Calculated properties

Task: estimate the DFT-r2SCAN result for AgLi2LaP2 [P-3m1] (+3% uniaxial strain along [0001]).
Answer: volume 18.6 Å³ per atom

Q: What does PET-OMat-S (machine-learned potential) give for MoP2 [C2/m, #12] (+1.5% (001) biaxial strain) (remark: without LO-TO splitting)?
A: The highest zone-center phonon is 439 cm⁻¹.

Task: estimate the DFT-HSE06 result for V2MoCr [F-43m, #216] (-1.5% (001) biaxial strain).
Answer: calculated band gap 0.00 eV

Q: What does DFT-PBEsol give for TlMgRhI6 [P312, #149]?
A: The volume is 36.6 Å³ per atom.

Q: What does vdW-DF2 give for SrSn4Se5 [Immm, #71]?
A: The calculated band gap is 0.63 eV.

Q: What does rVV10 give for YZnPS [R-3m, #166]?
A: The electron effective mass is 0.16 electron masses.

Q: What does DFT-HSE06 give for LaCu2Pt3 [Cmmm, #65]?
A: The formation energy is -0.74 eV per atom.

Task: estimate the TM result for CdGaAlSTe2Se [P1, #1].
Answer: hole mass (harmonic mean over directions) 0.341 m_e and energy of mixing from CdGaAlSSe3 and CdGaAlSTe3 in the P1 structure 4.875 meV/atom

Task: estimate the PBEsol on HSE06 bands + spin-orbit coupling result for InGa2P3 [I-4m2, #119] (-1.5% (001) biaxial strain).
Answer: electron mobility at 300 K (mean over directions) 296.1 cm²/(V s), electron mobility at 300 K (in the strained plane, on average) 247.8 cm²/(V s), electron mobility at 300 K (normal to the strained plane) 392.7 cm²/(V s), hole mobility at 300 K (mean over directions) 351.6 cm²/(V s), hole mobility at 300 K (in the strained plane, on average) 365.5 cm²/(V s) and hole mobility at 300 K (normal to the strained plane) 323.8 cm²/(V s)

Q: What does SOGGA11 give for Mg4Zn3HgAs4 [P1, #1]?
A: The formation energy is -0.46 eV per atom.

Q: What does TPSSh give for CaInAsO [P63mc, #186]?
A: The calculated smallest direct gap is 1.421 eV.

Task: estimate the DFT-r2SCAN result for Li2AgSbS4 [I-42m, #121].
Answer: electron effective mass 0.32 electron masses

Task: estimate the DFT-r2SCAN result for Fr2CsK3Cl6 [C2/m].
Answer: formation energy -2.20 eV per atom

Task: estimate the WC result for YAlO3 [R-3c, #167] (under biaxial strain of +2.4% in the (0001) plane, other dimensions fixed).
Answer: calculated band gap 4.78 eV

Q: What does DFT-PBEsol give for K2Na2SnO4 [C2/m, #12] (remark: doubtful)?
A: The static dielectric constant is 9.1.

Task: estimate the DFT-r2SCAN result for InAsS3Se [P1, #1].
Answer: electron effective mass 0.84 electron masses

Q: What does r²SCAN+D3(BJ) give for P4S5 [P21]?
A: The formation energy is -0.26 eV per atom.
Experimentally, P4S5 (P21) has a formation enthalpy of -72.8 kcal/mol (298 K).

Task: estimate the DFT-HSE06 result for K2S2O5 [P21/m] (-2.25% biaxial strain in the (001) plane).
Answer: lowest optical phonon at the zone centre (negative if imaginary) 43.44 cm⁻¹

Q: What does DFT-HSE06 give for Sr2CuO3 [Immm] (-1% uniaxial strain along [001])?
A: The calculated band gap is 0.00 eV.
In experiments on unstrained Sr2CuO3 (Immm), the optical gap is 1.5 eV (roughly, the absorption edge, at an unstated temperature).

Q: What does DFT-HSE06 give for TaVSn2 [I4mm] (at 2 GPa)?
A: The density of states within about 0.2 eV of the Fermi level is 0.640 states/eV per atom and the mean Fermi velocity is 3.247 10⁵ m/s.

Task: estimate the DFT-r2SCAN result for V3W2 [I4/mmm, #139].
Answer: density of states within about 0.2 eV of the Fermi level 1.023 states/eV per atom

Task: estimate the DFT-r2SCAN result for LiPtGa [P63/mmc] (on the lattice of ZrPtGa).
Answer: density of states within about 0.2 eV of the Fermi level 0.329 states/eV per atom

Q: What does DFT-PBEsol give for Mg3Hg4S5Se2 [R3m, #160]?
A: The calculated smallest direct gap is 0.183 eV.

Q: What does DFT-r2SCAN give for AuGeAs2 [C2/m, #12]?
A: The density of states within about 0.2 eV of the Fermi level is 0.317 states/eV per atom and the mean Fermi velocity is 9.251 10⁵ m/s.